r²SCAN run on CsCl-type ruthenium monosilicide finished: volume = 12.4 Å³ per atom
r²SCAN run on MgPdAu4Zn4 in R-3m finished: density = 12.57 g/cm³, energy above competing phases = 14 meV/atom, cohesive energy = 2.91 eV/atom, states at Fermi level = 0.27 per eV per atom
r²SCAN run on rhombohedral CsTh₂ZrAs₄ in R3̄m, rhombohedral finished: volume = 29.3 Å³ per atom
r2SCAN+rVV10 run on rhombohedral ordered Cd₀.₂Zn₀.₈Cl₂ in R3̄m, rhombohedral finished: energy of formation = -1.40 eV per atom
r2SCAN+U run on O1-CoO2 in P-3m1, neutral O vacancy finished: change of the net moment by a vacancy = 0.00 μB
r2SCAN+rVV10 run on GaAlSeS2 in P-3m1 finished: energy of formation = -0.95 eV per atom
r²SCAN run on HfO2: the (−111) surface of monoclinic HfO2 with 3 F and 3 H added, structure 2c4268 finished: energy from the start = -1.83 eV
r²SCAN run on LaNbO4 in I41/a finished: volume = 14.2 Å³ per atom [observed: LaNbO4 (C2/c): volume 13.85 Å³/atom (diffraction)]
GGA-PBE run on tetragonal Ca₅Au₃ in I4/mcm, tetragonal, (001) face finished: surface energy = 0.52 J/m²
r²SCAN run on Rb2SnGeO3 in P213 finished: volume = 21.8 Å³ per atom
r2SCAN+U run on Sr2MnZrO6 in Fm-3m, neutral O vacancy, O-rich finished: defect formation energy = 4.38 eV
r²SCAN run on Si: silicon with 2 Si removed, in charge state −1, structure 7d6bc2 finished: energy from the start = -1.15 eV